Computed values

## Rb₃La₂YO₆ (space group C2/m)
HSE results
calculated smallest valence-to-conduction band separation at the same k-point: 4.92 eV
calculated fundamental gap including spin–orbit effects: 4.82 eV

## GaV₂O₆ (space group P4₂nm)
r²SCAN+U results
calculated smallest valence-to-conduction band separation at the same k-point: 1.12 eV

## Y4N2Te3 (space group Pnna)
r²SCAN+rVV10 results
calculated smallest valence-to-conduction band separation at the same k-point: 1.95 eV
calculated fundamental gap including spin–orbit effects: 1.74 eV

## Cs₂Mg(H₂P₂O₇)₂·2H₂O (space group P-1)
HSE results
calculated smallest valence-to-conduction band separation at the same k-point: 7.32 eV
calculated fundamental gap including spin–orbit effects: 7.30 eV

## monoclinic K₃Co(CN)₆
HSE results
calculated smallest valence-to-conduction band separation at the same k-point: 6.87 eV
calculated fundamental gap including spin–orbit effects: 6.84 eV

## La₃YCu₂O₈ (space group P4mm)
HSE results
calculated smallest valence-to-conduction band separation at the same k-point: 2.61 eV

## C₁₃H₁₀BrClN₂PdS (space group P-1)
r²SCAN+rVV10 results
calculated smallest valence-to-conduction band separation at the same k-point: 1.60 eV

## Ba2Fe3HP6O22 (space group P-1)
HSE results
calculated smallest valence-to-conduction band separation at the same k-point: 4.04 eV

## KTlZnF₆ (space group P-31c)
HSE results
calculated smallest valence-to-conduction band separation at the same k-point: 5.22 eV
calculated fundamental gap including spin–orbit effects: 5.14 eV
calculated spin-orbit-corrected direct band-gap energy: 5.22 eV

## Ti₃V₅O₁₆ (space group Cm)
HSE results
calculated smallest valence-to-conduction band separation at the same k-point: 2.27 eV

## Ag2MnF8 (space group P-3m1)
r²SCAN+U results
calculated smallest valence-to-conduction band separation at the same k-point: 0.67 eV

## CaYCuS₃ (space group Pnma)
r²SCAN results
calculated smallest valence-to-conduction band separation at the same k-point: 1.45 eV

## GeSb₄Se₇ (space group P-3m1)
HSE results
calculated smallest valence-to-conduction band separation at the same k-point: 0.39 eV
calculated fundamental gap including spin–orbit effects: 0.27 eV
calculated spin-orbit-corrected direct band-gap energy: 0.27 eV

## BaAg₂SiO₄ (space group I222)
HSE results
calculated smallest valence-to-conduction band separation at the same k-point: 3.24 eV
calculated fundamental gap including spin–orbit effects: 2.04 eV

## NaMnBr₅ (space group P-1)
HSE results
calculated smallest valence-to-conduction band separation at the same k-point: 0.68 eV

## BaBeO₂ (space group P3₁21)
r²SCAN results
calculated smallest valence-to-conduction band separation at the same k-point: 4.81 eV

## Cs₂PbSnI₆ (space group P4/mmm)
r²SCAN+rVV10 results
calculated smallest valence-to-conduction band separation at the same k-point: 0.76 eV
calculated fundamental gap including spin–orbit effects: 0.06 eV
measured: Cs2PbSnI6 (alloy, Pnma): band gap 1.35 eV (film, optical absorption onset)

## C₁₅H₁₃ClN₂O (space group P2₁)
HSE results
calculated smallest valence-to-conduction band separation at the same k-point: 4.29 eV
calculated fundamental gap including spin–orbit effects: 4.22 eV

## RbMgAsO₄·6H₂O (space group Pmn2₁)
HSE results
calculated smallest valence-to-conduction band separation at the same k-point: 6.38 eV
calculated fundamental gap including spin–orbit effects: 6.32 eV

## NaScSn₂Cl₈ (space group P2/m)
HSE results
calculated smallest valence-to-conduction band separation at the same k-point: 3.57 eV
calculated fundamental gap including spin–orbit effects: 3.48 eV
calculated spin-orbit-corrected direct band-gap energy: 3.53 eV

## NiFe₃Cr₂(PO₄)₆ (space group P1)
HSE results
calculated smallest valence-to-conduction band separation at the same k-point: 1.53 eV

## Na₄PbSi₂Te₆ (space group C2)
HSE results
calculated smallest valence-to-conduction band separation at the same k-point: 2.38 eV
calculated fundamental gap including spin–orbit effects: 1.78 eV
calculated spin-orbit-corrected direct band-gap energy: 2.13 eV

## Li₂C₅O₅·2H₂O (space group C2/c)
HSE results
calculated smallest valence-to-conduction band separation at the same k-point: 2.46 eV
calculated fundamental gap including spin–orbit effects: 2.43 eV

## Sr2Fe(CN)2 (space group Ibam)
r²SCAN results
calculated smallest valence-to-conduction band separation at the same k-point: 1.10 eV